DFT results

Experimentally, unstrained Sr2CuO3 (single-chain cuprate, Immm) has a band gap of 1.5 eV. With PBEsol, we obtain for Sr2CuO3 (Immm) (-1% biaxial strain in the (010) plane) a calculated electronic band gap of 0.00 eV.

In experiments on CdSe0.6Te0.4 (hexagonal, P63mc), the band gap is 1.55 eV (film, optical absorption). With PBEsol, we obtain for rhombohedral ordered CdSe0.6Te0.4 (R3m, #160) (-0.75% uniaxial strain parallel to [0001]) (remark: doubtful: the gap is so narrow that the bands may be crossed or inverted) a calculated electronic band gap of 0.13 eV.

With r2SCAN+SOC, we obtain for orthorhombic Cs2AgAuTiS4 (C222, #21) (pressure: 0.5 GPa) a calculated electronic band gap of 1.51 eV.

With DD-RSH-CAM, we obtain for monoclinic Na2ZrO3 (C2/c, #15) a calculated electronic band gap of 7.42 eV.

Calculations on monoclinic LaY3Pd4O10 (Pm, #6) (ε_biax = +1.2% in the (001) plane) with PBE0 yield a calculated electronic band gap of 3.59 eV.

With GW (G0W0@r2SCAN), we obtain for rhombohedral ordered Cd0.25Zn0.75Te (R3m, #160) (+1.5% uniaxial strain parallel to [11-20]) a calculated electronic band gap of 2.09 eV.

Calculations on tetragonal TiCoAg (I4mm, #107) with HSE12s (remark: doubtful) yield a calculated electronic band gap of 0.62 eV.

With HSE06, we obtain for Ga4AsBi3 (I-42m) a calculated electronic band gap of 0.00 eV.